DFT results

We ran PET-OMat-S (machine-learned potential) on Mg2Cd2S3Se in P3m1 and found that its C44 is 16.04 GPa, its Hill-averaged Poisson ratio is 0.346, its polycrystalline longitudinal sound velocity is 4.510 km s⁻¹, its aggregate shear-wave velocity V_S is 2.187 km s⁻¹ and its Debye temperature from elastic constants is 248.6 K.
We ran HSEsol on tetragonal TiZr2 in I4/mmm, #139 and found that its density of electronic states g(E) within roughly 0.4 eV on either side of the Fermi level is 1.263 states/eV per atom.
We ran PBEsol on ilmenite-type O3SnTi in R-3, #148 (remark: without LO-TO splitting) and found that its highest optical phonon frequency at Γ is 683 cm-1. Measurements on O3SnTi (R-3) find a highest zone-centre phonon of 706 cm⁻¹ (powder, 300 K, Raman).
When monoclinic Hf2S2SeTe3Zr in Cm, #8 is calculated with r2SCAN+D3(BJ), the density of electronic states g(E) within roughly 0.4 eV on either side of the Fermi level is 0.168 states/eV per atom and the enthalpy of mixing ΔH_mix from the C2/m end members Hf2ZrS2Se4 and Hf2ZrS2Te4 is 1.509 meV atom⁻¹.
We ran PBEsol on monoclinic CdCoMg2Zn2 in C2/m, #12 and found that its atomic volume is 16.1 Å³ per atom.
When InAl2B2N5 in Imm2 is calculated with MACE-MPA-0+D3(BJ) (machine-learned potential), the wavenumber of the lowest-lying optical phonon at the Brillouin zone centre (negative if imaginary) is 120.2 cm-1.
When tetragonal Ag4CsKRb2Te4 in I4mm, #107 is calculated with HLE16, the CBM effective mass is 0.30 mₑ.
We ran HSE06 on wurtzite ZnO in P63mc (-3% biaxial strain in the (10-10) plane, other dimensions held) and found that its theoretical bandgap energy is 2.62 eV. When unstrained ZnO (wurtzite, P63mc) is measured, the band gap is 3.4 eV (300 K).
We ran r2SCAN+SOC on tetragonal manganese distannide in I4/mcm, #140 and found that its density of electronic states g(E) within roughly 0.4 eV on either side of the Fermi level is 0.606 states/eV per atom, its largest single-site spin moment (m_max) is 3.709 μ_B and its maximum on-site orbital magnetic moment (absolute value) is 0.019 μ_B. Experiment gives it an ordered moment of 2.36 μB (CuAl2 (C16) type, for Mn, 77 K, neutron diffraction).
We ran PET-OMAD-S (machine-learned potential) on cubic AgInLaSr in F-43m, #216 and found that its Hill shear modulus is 15.29 GPa, its Young's modulus (Voigt–Reuss–Hill average) is 40.90 GPa, its C11 is 51.89 GPa, its C12 is 37.03 GPa, its C44 is 24.67 GPa and its Hill-averaged Poisson ratio is 0.338.
When tetragonal BiTi2 in I4/mmm, #139 (+3% biaxial strain in the (100) plane) is calculated with PET-OMat-S (machine-learned potential), the ΔE vs. the undeformed cell is 11.14 meV atom⁻¹ and the avg. in-plane stress (+ = tension) is 2.782 GPa.
We ran PBEsol on Ga2AlAsSb2 in P3m1 (remark: without LO-TO splitting) and found that its highest optical phonon frequency at Γ is 351 cm-1.
We ran HSE06 on CaScTiPt2 in I-4m2 and found that its theoretical bandgap energy is 0.00 eV.
When Ga3AlSb2P2 in Cmm2 is calculated with PBEsol, the aggregate shear-wave velocity V_S is 2.866 km s⁻¹ and the Debye temperature from elastic constants is 327.8 K.
We ran PBEsol on cubic BMg2Pt6 in Fm-3m, #225 and found that its atomic volume is 14.5 Å³ per atom.
When tetragonal AgO4ScSn in I-4, #82 is calculated with WC, the wavenumber of the lowest-lying optical phonon at the Brillouin zone centre (negative if imaginary) is 58.81 cm-1.